{"formula": "CdHg3ZnS5", "sg": "Cm", "case": "neutral S vacancy (site 3 of 5), 30-atom cell", "xc": "HISS+SOC", "calculated widest band gap in the vicinity of the Fermi level [eV]": 1.808, "calculated gap between the highest occupied and lowest unoccupied levels [eV]": 1.808}
{"formula": "monoclinic LiMgCl2Br", "sg": "P21/m, monoclinic", "case": "neutral magnesium monovacancy (V_{Mg}), supercell size: 30 atoms", "xc": "HSE06 hybrid DFT", "calculated widest band gap in the vicinity of the Fermi level [eV]": 3.445, "calculated gap between the highest occupied and lowest unoccupied levels [eV]": 2.216}
{"formula": "2H-silver aluminium oxide", "xc": "DFT-LDA", "calculated widest band gap in the vicinity of the Fermi level [eV]": 1.492, "calculated gap between the highest occupied and lowest unoccupied levels [eV]": 1.492, "measured": "AgAlO2 (Pna21): optical gap = 2.95 eV (at an unstated temperature, on a powder)"}
{"formula": "In4Ga4Se5Te3", "sg": "Pm", "case": "neutral Te-on-Se antisite (site 2 of 5), 32-atom cell", "xc": "HSE06+D3(BJ)", "calculated widest band gap in the vicinity of the Fermi level [eV]": 1.198, "calculated gap between the highest occupied and lowest unoccupied levels [eV]": 1.198}
{"formula": "Ba4SbBiO", "sg": "I4mm", "xc": "r²SCAN+D4", "calculated widest band gap in the vicinity of the Fermi level [eV]": 0.954, "calculated gap between the highest occupied and lowest unoccupied levels [eV]": 0.954}
{"formula": "Ga5Al2PAs6", "sg": "I-4m2", "case": "Sb substituting for As (site 2 of 3), 1 in 12", "xc": "B1WC", "calculated widest band gap in the vicinity of the Fermi level [eV]": 1.478, "calculated gap between the highest occupied and lowest unoccupied levels [eV]": 1.478}
{"formula": "chalcopyrite zinc tin diphosphide", "case": "molybdenum replacing zinc (Mo_{Zn}), site fraction 1/8", "xc": "HSE06 hybrid DFT", "calculated widest band gap in the vicinity of the Fermi level [eV]": 0.602, "calculated gap between the highest occupied and lowest unoccupied levels [eV]": 0.602, "measured": "undoped ZnSnP2 (I-42d): band gap = 1.69 eV (295 K, band-to-band photoluminescence)"}
{"formula": "tetragonal CaB2H8", "sg": "P42/m, tetragonal", "xc": "HSE06 hybrid DFT", "calculated widest band gap in the vicinity of the Fermi level [eV]": 6.599, "calculated gap between the highest occupied and lowest unoccupied levels [eV]": 6.599}
{"formula": "monoclinic Cu2HgSiSTe3", "sg": "Cm, monoclinic", "case": "bismuth replacing mercury (Bi_{Hg}), site fraction 1/4", "xc": "HSE06 hybrid DFT", "calculated widest band gap in the vicinity of the Fermi level [eV]": 0.692, "calculated gap between the highest occupied and lowest unoccupied levels [eV]": 0.000}
{"formula": "monoclinic LiTlCl4", "sg": "C2/m, monoclinic", "case": "neutral chlorine monovacancy (V_{Cl}) (next to 2 Li and 1 Tl), supercell size: 36 atoms", "xc": "rVV10", "remark": "doubtful", "calculated widest band gap in the vicinity of the Fermi level [eV]": 0.701, "calculated gap between the highest occupied and lowest unoccupied levels [eV]": 0.000}
{"formula": "monoclinic Pb4SSeTe2", "sg": "P2/m, monoclinic", "xc": "LAK", "calculated widest band gap in the vicinity of the Fermi level [eV]": 1.235, "calculated gap between the highest occupied and lowest unoccupied levels [eV]": 1.235}
{"formula": "triclinic Mo3S3Se2Te", "sg": "P1, triclinic", "case": "neutral oxygen at an interstitial site (O_{i}), supercell size: 36 atoms", "xc": "r²SCAN+D3(BJ)", "calculated widest band gap in the vicinity of the Fermi level [eV]": 0.954, "calculated gap between the highest occupied and lowest unoccupied levels [eV]": 0.954}
{"formula": "Sr2ZnAsBi", "sg": "Cmc21", "case": "neutral Sr vacancy (10-fold site), 30-atom cell", "xc": "HSE06 hybrid DFT", "calculated widest band gap in the vicinity of the Fermi level [eV]": 0.628, "calculated gap between the highest occupied and lowest unoccupied levels [eV]": 0.000}
{"formula": "Ga3Al5P4As4", "sg": "R3m", "case": "neutral As-on-Ga antisite (next to 1 As and 3 P), 48-atom cell", "xc": "GGA-PBEsol", "calculated widest band gap in the vicinity of the Fermi level [eV]": 0.344, "calculated gap between the highest occupied and lowest unoccupied levels [eV]": 0.344}
{"formula": "MgCd2SeTe2", "sg": "P1", "case": "Sb substituting for Se (next to 2 Cd and 2 Mg), 1 in 6", "xc": "B3LYP", "remark": "doubtful", "calculated widest band gap in the vicinity of the Fermi level [eV]": 0.876}
{"formula": "orthorhombic copper(I) dicyanamide (CuC2N3)", "sg": "Cmcm, orthorhombic", "xc": "TM", "calculated widest band gap in the vicinity of the Fermi level [eV]": 2.099, "calculated gap between the highest occupied and lowest unoccupied levels [eV]": 2.099}
{"formula": "orthorhombic magnesium molybdate (MgMoO4)", "sg": "Cmcm, orthorhombic", "case": "neutral magnesium monovacancy (V_{Mg}), supercell size: 36 atoms", "xc": "DD-r²SCANH", "remark": "doubtful", "calculated widest band gap in the vicinity of the Fermi level [eV]": 3.826, "measured": "MgMoO4 (C2/m): optical gap = 4.97 eV (the energy at which the edge's Urbach tails converge, from 100 to 500 K, by optical absorption, on a single crystal)"}
{"formula": "triclinic Sr4Hf3TiO12", "sg": "P-1, triclinic", "case": "arsenic replacing oxygen (As_{O}) (site 5 of 6), site fraction 1/24", "xc": "HSE06 hybrid DFT", "remark": "doubtful", "calculated widest band gap in the vicinity of the Fermi level [eV]": 1.774}
{"formula": "HfSTe", "sg": "P21/m", "case": "Br substituting for S, 1 in 8", "xc": "HSE06+D3(BJ)", "calculated widest band gap in the vicinity of the Fermi level [eV]": 0.372, "calculated gap between the highest occupied and lowest unoccupied levels [eV]": 0.000}
{"formula": "trigonal Mg2HgZnTe4", "sg": "P3m1, trigonal", "case": "neutral zinc monovacancy (V_{Zn}), supercell size: 32 atoms", "xc": "r2SCAN meta-GGA", "remark": "doubtful: the moment doesn't fit the electron count, so bands are partly filled on this k-mesh", "calculated widest band gap in the vicinity of the Fermi level [eV]": 0.805, "calculated gap between the highest occupied and lowest unoccupied levels [eV]": 0.000}
{"formula": "trigonal Ga2Al2P3As", "sg": "P3m1, trigonal", "xc": "GGA-PBEsol", "calculated widest band gap in the vicinity of the Fermi level [eV]": 1.290, "calculated gap between the highest occupied and lowest unoccupied levels [eV]": 1.290}
{"formula": "HgTeO3", "sg": "P-1", "case": "Ga substituting for Hg (5-fold site), 1 in 8", "xc": "DD-RSH-CAM", "calculated widest band gap in the vicinity of the Fermi level [eV]": 1.870, "calculated gap between the highest occupied and lowest unoccupied levels [eV]": 1.679, "total spin moment per cell [Bohr magnetons]": 1, "max. atomic spin moment ms [Bohr magnetons]": 0.183}
{"formula": "monoclinic aluminum orthoniobate", "sg": "C2/m, monoclinic", "xc": "DSH", "calculated widest band gap in the vicinity of the Fermi level [eV]": 6.668, "calculated gap between the highest occupied and lowest unoccupied levels [eV]": 6.668}
{"formula": "AuGaSe2", "sg": "P42/m", "case": "P substituting for Se, 1 in 16", "xc": "HSE06 hybrid DFT", "calculated widest band gap in the vicinity of the Fermi level [eV]": 1.581, "calculated gap between the highest occupied and lowest unoccupied levels [eV]": 1.581, "total spin moment per cell [Bohr magnetons]": 1, "max. atomic spin moment ms [Bohr magnetons]": 0.384}